DFT results

HSE06 hybrid DFT gives CaZn2Ga [R-3m] (remark: doubtful) a mean Fermi velocity ⟨v_F⟩ of 7.968 10⁵ m/s.

MGGAC predicts that AuPTe [Cm] (under uniaxial strain of +2.4% in the [010] direction, other dimensions fixed) (remark: doubtful) has a mean Fermi velocity ⟨v_F⟩ of 6.645 10⁵ m/s.

WC predicts that MnNi2Li [Fm-3m] has a mean Fermi velocity ⟨v_F⟩ of 2.793 10⁵ m/s, a DOS spin polarization near E_F of 19.57 % and a largest local magnetic moment (spin contribution) of 2.956 μB.

optB88-vdW gives L12-ordered Fe3Pt a mean Fermi velocity ⟨v_F⟩ of 2.953 10⁵ m/s, a DOS spin polarization near E_F of -53.22 % and a largest local magnetic moment (spin contribution) of 2.663 μB. When Fe3Pt (Pm-3m) is measured, the ordered moment is 2.7 μB (for Fe).

WC gives Ni2CuGa [P4/mmm] (remark: doubtful) a mean Fermi velocity ⟨v_F⟩ of 3.803 10⁵ m/s.

r2SCAN meta-GGA predicts that AsS2 [P-3m1] (remark: doubtful) has a mean Fermi velocity ⟨v_F⟩ of 4.606 10⁵ m/s.

DFT (PBEsol) predicts that AgTmS2 [R-3m] has a mean Fermi velocity ⟨v_F⟩ of 0.748 10⁵ m/s, a DOS spin polarization near E_F of -83.43 % and a largest local magnetic moment (spin contribution) of 1.557 μB.

LDA (VWN) predicts that TaN [P63mc] (remark: doubtful) has a mean Fermi velocity ⟨v_F⟩ of 2.868 10⁵ m/s.

DFT (PBEsol) predicts that HfAuCuIn [F-43m] (using the HfPdCuIn cell parameters) (remark: doubtful) has a mean Fermi velocity ⟨v_F⟩ of 7.097 10⁵ m/s.

N12 gives TiNi2Pt [P4/mmm] (ε_biax = -3% in the (001) plane) a mean Fermi velocity ⟨v_F⟩ of 2.730 10⁵ m/s, an E(ε) − E(0) of 26.54 meV atom⁻¹ and an avg. in-plane stress (+ = tension) of -11.80 GPa.

rSCAN predicts that SnNiIn2 [P3m1] (remark: doubtful) has a mean Fermi velocity ⟨v_F⟩ of 7.558 10⁵ m/s.

WC gives L12 Pt3Ag [Pm-3m] (+1% uniaxial strain along [110], other dimensions held) a mean Fermi velocity ⟨v_F⟩ of 4.128 10⁵ m/s.

r2SCAN meta-GGA gives Sr2PtLi [R3m] (on the lattice of Sr2PtZn) (remark: doubtful) a mean Fermi velocity ⟨v_F⟩ of 4.469 10⁵ m/s.

rev-vdW-DF2 gives SeTe [C2/m] (remark: doubtful) a mean Fermi velocity ⟨v_F⟩ of 7.248 10⁵ m/s.

r2SCAN-L predicts that Pd3Cd [Pm-3m] (remark: doubtful) has a mean Fermi velocity ⟨v_F⟩ of 3.167 10⁵ m/s.

DFT-LDA gives HfWCSi [R3m] (at 5 GPa) a mean Fermi velocity ⟨v_F⟩ of 3.605 10⁵ m/s.